Al3BP3Sb (Amm2) was studied in PET-OMat-S (machine-learned potential), where its mean atomic volume equals 20.4 Å^3/atom.
Within HISS, Ra2SrCaBr8 (C2/m) is found to have a mean atomic volume of 36.2 Å^3/atom.
Within PET-MAD-S 1.6 (machine-learned potential), PbTe (P63/mmc, #194) is found to have a mean atomic volume of 35.5 Å^3/atom. Measurements on PbTe (Fm-3m) find a volume of 33.60 Å³/atom (diffraction).
Within SevenNet-l3i5 (machine-learned potential), C3MoNbZr2 (R3m, #160) is found to have a mean atomic volume of 13.5 Å^3/atom.
cubic perovskite CsF3Hg (-2.4% biaxial strain in the (111) plane) was studied in DFT (LDA), where its mean atomic volume equals 17.9 Å^3/atom. Measurements on unstrained CsF3Hg (Pm-3m) find a volume of 19.09 Å³/atom (diffraction).
Ca2PbS3 (P-3m1, #164) was studied in PET-MAD-S 1.6 (machine-learned potential), where its mean atomic volume equals 24.5 Å^3/atom.
Within DFT (r2SCAN), B31 NiSi is found to have a mean atomic volume of 11.9 Å^3/atom. Measurements on it find a volume of 12.09 Å³/atom (diffraction).
CSi3 (Pmmn, #59) was studied in DFT (LDA), where its mean atomic volume equals 14.3 Å^3/atom.
Within HSE03, Al3As2BN2 (Cm, #8) is found to have a mean atomic volume of 13.9 Å^3/atom.
Within PET-MAD-S 1.6 (machine-learned potential), In6AlAs6P (R3m) is found to have a mean atomic volume of 27.2 Å^3/atom.
GePb2Te3 (P-3m1, #164) was studied in DFT-PBEsol, where its mean atomic volume equals 30.7 Å^3/atom.
CdMg2Se4Zn (I-42m, #121) was studied in DFT (r2SCAN), where its mean atomic volume equals 25.9 Å^3/atom.
Ba2O6YZr (C2/m, #12) was studied in MACE-MPA-0 (machine-learned potential), where its mean atomic volume equals 16.4 Å^3/atom.
In2N5PSi2Sr2 (P1, #1) was studied in DFT (r2SCAN), where its mean atomic volume equals 15.9 Å^3/atom.
Hg3SSe2 (Cmc21, #36) was studied in DFT (r2SCAN), where its mean atomic volume equals 28.4 Å^3/atom.
GeMo4Si (I422, #97) was studied in hybrid DFT (HSE06), where its mean atomic volume equals 14.7 Å^3/atom.